LaScCu2O4 (P-3m1) by DFT-HSE06 => V/N 15.6 Å3/atom
Hf4SnPbAs6 (I-42m) by DFT-HSE06 => calculated VBM–CBM gap 0.00 eV
SiC2N4 (Pn-3m, no. 224), at 3 GPa by DFT-r2SCAN => calculated VBM–CBM gap 4.87 eV
Ti2CuAl (P4/mmm, no. 123) by EAM (force field) (remark: doubtful: it relaxed to a cell whose proportions differ from the given one's by over 8%) => V/N 16.1 Å3/atom
TiV2TaC4 (R3m, no. 160) by optB88-vdW => average DOS within approximately ±0.2 eV of the Fermi level 0.440 states/eV per atom
NiAs-type AlAs (P63/mmc), +1% uniaxial strain along [0001] by DFT-HSE06 => V/N 18.1 Å3/atom; vs expt.: unstrained AlAs (F-43m): volume = 22.67 Å³/atom (diffraction)
Sc6As2PSe3 (C2/m) by r²SCAN+D3(BJ) => V/N 19.7 Å3/atom
K2PbSnSb2 (P3m1, no. 156) by DFT-PBEsol => modulus of rigidity (Hill average) 12.47 GPa, E_VRH 31.41 GPa, elastic tensor component C11 42.82 GPa, elastic tensor component C12 15.57 GPa, elastic tensor component C13 13.92 GPa
Ni3Ga2Ge (P-3m1, no. 164) by DFT (LDA) => average DOS within approximately ±0.2 eV of the Fermi level 0.333 states/eV per atom
TaZr2S5Se (P3m1, no. 156), lattice parameters set to TaMo2S5Se values by HSE06+D3(BJ) => average DOS within approximately ±0.2 eV of the Fermi level 0.283 states/eV per atom
PdAg5 (Cmmm, no. 65), +2.4% biaxial strain in (100), no Poisson relaxation by r²SCAN+D3(BJ)-ATM => average DOS within approximately ±0.2 eV of the Fermi level 0.248 states/eV per atom, strain energy Es 14.11 meV atom⁻¹, half-trace of the in-plane stress tensor (compression negative) 5.316 GPa
MgYPdRh (F-43m, no. 216) by SevenNet-l3i5 (machine-learned potential) => K0 102 GPa
KTlPb2Cl6 (R3, no. 146) by LAK (remark: doubtful: it includes the strain energy of another functional's geometry) => ΔEf -1.66 eV/atom
BaCdOSe (P63mc), +1.5% biaxial strain in the (0001) plane by DFT-HSE06 => calculated minimum direct band gap 2.567 eV
TiGe (P-6m2) by DFT-PBEsol => net magnetization 0.49 μB/atom
CoMo3 (Immm, no. 71), +0.5% [001] uniaxial strain by DFT-PBEsol => average DOS within approximately ±0.2 eV of the Fermi level 1.069 states/eV per atom, average Fermi velocity 3.448 10⁵ m/s, spin polarization near the Fermi level -22.66 %, highest spin moment of any atom 1.107 μ_B, strain energy Es 0.214 meV atom⁻¹, σ (uniaxial, tension positive) 1.101 GPa
ZrPtGe (F-43m), -3% biaxial strain in the (001) plane by DFT-r2SCAN => ρ 10.41 g/cm³, ⟨dNN⟩ 2.652 Å, shortest Pt nearest-neighbour distance 2.652 Å, d_max from Pt to its first coordination shell 2.652 Å, out-of-plane strain ε⊥ for the (001) orientation 3.577 %
CoRhAs2 (Pmn21, no. 31) by vdW-DF3-opt2 => V/N 14.7 Å3/atom
NaMoTl2F6 (Fm-3m, no. 225), ε_biax = +2% in the (111) plane by DFT-HSE06 => length of lattice vector a 8.776 Å, ρ 6.313 g/cm³, ⟨dNN⟩ 2.280 Å, shortest Na nearest-neighbour distance 2.331 Å, d_max from Na to its first coordination shell 2.331 Å, out-of-plane strain ε⊥ for the (111) orientation -1.873 %; vs expt.: unstrained NaMoTl2F6 (Fm-3m): a = 8.64 Å (powder, X-ray diffraction); unstrained NaMoTl2F6 (elpasolite, Fm-3m): density = 6.45 g/cm³ (powder)
Au3VSe4 (P-43m, no. 215) by DFT-HSE06 => wavenumber of the lowest-lying optical phonon at the Brillouin zone centre (negative if imaginary) 29.39 1/cm
MgY2Cu (P4mm, no. 99), lattice parameters set to MgY2Ag values by WC => calculated VBM–CBM gap 0.00 eV
ZrTiMo2N2 (Pm) by PET-OMat-S (machine-learned potential) => modulus of rigidity (Hill average) 98.55 GPa, E_VRH 256.9 GPa, Poisson's ratio νH in the Hill approximation 0.303, polycrystalline longitudinal sound velocity 6.760 km s⁻¹, polycrystalline transverse sound velocity 3.593 km s⁻¹, θD from the mean sound velocity 508.2 K
Mg3InSc4Ni2 (Amm2, no. 38) by MACE-MPA-0 (machine-learned potential) (remark: doubtful: the cell and its end members may not have kept one structure) => energy of mixing ΔE_mix (reference states: Mg2Sc2Ni and In2Sc2Ni, both in space group I4/mmm) -35.99 meV atom⁻¹
Hf2ZrTaSe2Te6 (P1, no. 1) by r²SCAN+D3(BJ) => V/N 28.5 Å3/atom
MgZn3STe3 (Pmm2) by MS0 => ΔEf -0.68 eV/atom
rock-salt CdS (Fm-3m), +3% uniaxial strain along [001] by DFT-r2SCAN (remark: without LO-TO splitting) => highest-frequency Γ mode without LO–TO splitting 156 1/cm; vs expt.: CdS (F-43m): highest zone-centre phonon = 246 cm⁻¹ (film, 4.1 nm, 100 K, in situ resonant Raman)
ScAgO2 (P63/mmc, no. 194), at 16 GPa by DFT-r2SCAN => length of lattice vector a 3.082 Å, c lattice constant 12.21 Å, ρ 6.108 g/cm³, ⟨dNN⟩ 2.027 Å, shortest Ag nearest-neighbour distance 2.015 Å, d_max from Ag to its first coordination shell 2.015 Å
calcium orthosilicate (P21/m, no. 11) by DFT-PBEsol => effective mass of electrons 0.45 mₑ
Mg4SnSiO8 (F-43m) by SOGGA11 => polycrystalline longitudinal sound velocity 7.389 km s⁻¹, polycrystalline transverse sound velocity 4.036 km s⁻¹, θD from the mean sound velocity 608.5 K
Pb4SSe2Te (P4mm, no. 99) by DFT-r2SCAN => ΔEf -0.61 eV/atom
Hf4AuSiC2 (P-6m2) by DFT-PBEsol => resistivity ρ at 300 K 34.2 μΩ cm
In3GaAlP5 (R3m, no. 160) by DFT-HSE06 => calculated minimum direct band gap 1.620 eV